PBEsol run on chalcopyrite zinc germanium arsenide in I-42d, -3% strain along the [100] axis, no transverse cell relaxation finished: calculated direct gap Eg,dir = 0.277 eV [experimental value: unstrained ZnGeAs2 (I-42d): band gap 1.15 eV]
HSE06 run on LaCr2Si2C in P4/mmm, uniaxial strain ε = +0.5% along [001] finished: atomic volume = 14 A^3/atom
r2SCAN run on InSnTe in R-3m (remark: doubtful: it includes the strain energy of another functional's geometry) finished: formation enthalpy = -0.3 eV/atom
HSE06 run on InAl4Sb5 in I-4m2, biaxially strained by -2.4% in the (001) plane finished: calculated bandgap = 1.5 eV